Simulation summary

Task: estimate the r²SCAN+D3(BJ) result for C5H8Te3 [#15].
Answer: direction-averaged hole mass m_h (harmonic mean) 1.237 mₑ

Q: What does EAM (force field) give for Al3Cu2Pt [#123] (remark: doubtful: it relaxed to a cell whose proportions differ from the given one's by over 8%; without LO-TO splitting)?
A: The maximum zone-center phonon frequency (no LO-TO splitting) is 288 cm-1.

Task: estimate the r2SCAN result for Rb2NaNF6 [Fm-3m] (remark: doubtful).
Answer: direction-averaged hole mass m_h (harmonic mean) 6.780 mₑ

Q: What does HSE06+BSE give for CaO5Te2 [#15]?
A: The binding energy of the first direct exciton is 0.811 eV, the first bright exciton energy E_X is 3.685 eV and the refractive index at λ = 589 nm from the Bethe–Salpeter equation is 2.215.

Task: estimate the r2SCAN result for Al4CoCu3 [#123].
Answer: net magnetization 0.09 μB/atom

Task: estimate the r²SCAN+D3(BJ) result for C12H4Cl4S4 [#14] (under 1 GPa).
Answer: longest C–neighbour distance in the first coordination sphere 1.415 Å and volumetric change -6.305 %

Task: estimate the PET-OMAD-S (machine-learned potential) result for MgLa2Zn3Al4 [P-4m2].
Answer: elastic stiffness constant C44 46.32 GPa, VRH Poisson's ratio 0.272, longitudinal wave velocity of the polycrystalline aggregate 4.733 km/s, shear sound speed (polycrystalline) 2.647 km/s and Debye temperature Θ_D from the average sound velocity 322.4 K

Task: estimate the HSE06 result for CoGeMn [#194] (-1.5% [11-20] uniaxial strain).
Answer: density of states within about 0.2 eV of the Fermi energy 0.284 states/eV per atom, spin polarization near E_F -17.22 % and largest local spin magnetic moment μ_spin 3.954 μB
Measurements on CoGeMn (hexagonal Ni2In-type, P63/mmc) find an ordered moment of 2.4 μB (for Mn, NMR).

Q: What does r2SCAN give for PdTa4V [#38] (+3% [100] uniaxial strain)?
A: The lattice parameter along the a axis is 3.345 Å, the lattice constant b is 4.596 Å, the unit-cell parameter c is 13.14 Å, the density is 14.49 g/cc, the mean nearest-neighbour distance is 2.720 Å and the minimum first-shell coordination distance d_min of Ta is 2.658 Å.

Task: estimate the r²SCAN+D3(BJ) result for S3Sc2 [#70] ((001)-plane biaxial strain: +2.4%, cell clamped out of plane).
Answer: direction-averaged hole mass m_h (harmonic mean) 0.458 mₑ, strain energy 10.91 meV atom⁻¹ and average in-plane normal stress (+ tensile, − compressive) 3.298 GPa

Task: estimate the PBEsol result for Ca3LaRh4Sn8 [Cm] (at 2 GPa).
Answer: atomic volume 21.5 Å³ per atom

Task: estimate the r2SCAN result for La3Mg3NiPd2 [#189].
Answer: E_form -0.51 eV per atom

Q: What does r2SCAN give for CuAsSe4 [C2/m] (+1.8% shear strain between [100] and [010])?
A: The density of states within about 0.2 eV of the Fermi energy is 0.481 states/eV per atom.

Task: estimate the HSE06 result for AlPd2Sn [#14].
Answer: atomic volume 17.3 Å³ per atom

Task: estimate the rVV10 result for CaH2Se2 [P-3m1].
Answer: E_form -0.74 eV per atom

Q: What does r²SCAN50 give for InSb3S2Te4 [Pm] (+2% biaxial strain in the (001) plane)?
A: The calculated minimum direct energy gap is 2.459 eV.